## ordered AlP0.5As0.5 in P3m1, (0001)-plane biaxial strain: +3.6%, cell clamped out of plane
LDA results
calculated E_gap: 1.41 eV

## zinc-blende GaAs in F-43m, -4.5% biaxial strain in the (111) plane, other dimensions held
GW (G0W0 from LDA) results
calculated E_gap: 1.32 eV
experiment: unstrained GaAs (zincblende, F-43m): band gap 1.43 eV

## lithium fluoride
GLLB-SC results
calculated E_gap: 14.98 eV
experiment: band gap 13.6 eV (direct, at zone centre)

## NbMoCSi in P3m1
PBEsol results
calculated E_gap: 0.00 eV

## Cs2GeCl6 in Fm-3m
GLLB-SC results
calculated E_gap: 4.27 eV

## ordered Ta1.5Nb0.5C in P3m1, with the lattice vectors of Ta3VC2
HSE03 results
calculated E_gap: 0.00 eV

## wurtzite zinc sulfide, +1.5% (0001) biaxial strain
HSE06@PBE results
calculated E_gap: 3.40 eV
experiment: unstrained ZnS (2H, P63mc): band gap 3.91 eV (2 K, gap at Gamma)

## indium phosphide
PBEsol results
calculated E_gap: 0.56 eV
experiment: band gap 1.29 eV (298 K)

## Ge2LaSi2 in P-3m1, with the lattice vectors of LaAl2Ge2
WC results
calculated E_gap: 0.00 eV

## D022 vanadium trialuminide, (001)-plane biaxial strain: +3%, cell clamped out of plane
PBEsol results
calculated E_gap: 0.00 eV

## zinc-blende BeS in F-43m
HSEsol results
calculated E_gap: 3.94 eV
experiment: band gap 5.5 eV

## cadmium telluride, (001)-plane biaxial strain: +1.5%, cell clamped out of plane
SCAN results
calculated E_gap: 0.89 eV
experiment: unstrained CdTe (F-43m): band gap 1.47 eV (direct)

## LuSe2Tl in R-3m
HSE06 results
calculated E_gap: 1.55 eV

## PbF2 in Fm-3m
PBE0@PBE results
calculated E_gap: 6.46 eV
experiment: band gap 5.84 eV (298 K, reflectance)

## boron suboxide in R-3m, -3% (0001) biaxial strain
revPBE results
calculated E_gap: 2.00 eV

## ordered Hf0.5Zr0.5B in P4/mmm
PBE results
calculated E_gap: 0.00 eV

## Sr2ZnN2 in I4/mmm
PBE results
calculated E_gap: 0.85 eV

## rock-salt SrO in Fm-3m
GW (G0W0 from PBE) results
calculated E_gap: 4.81 eV
experiment: band gap 6.0 eV

## NaCl-type lithium bromide
HSE06@PBE results
calculated E_gap: 6.29 eV
experiment: band gap 7.6 eV

## potassium hydride in Fm-3m, with the lattice vectors of RbH
PBEsol results
calculated E_gap: 3.22 eV

## As2BGa in R3m, +2.4% (0001) biaxial strain
PBE0@PBE results
calculated E_gap: 1.46 eV

## AlMg in Fd-3m, with the lattice vectors of LiAl
LDA results
calculated E_gap: 0.00 eV
experiment: unstrained AlMg (phase not stated): band gap 0 eV (metallic, no gap)

## lanthanum phosphide in P63/mmc
r2SCAN results
calculated E_gap: 0.21 eV

## chalcopyrite copper gallium telluride
mBJ results
calculated E_gap: 1.13 eV
experiment: band gap 1.23 eV (chalcopyrite)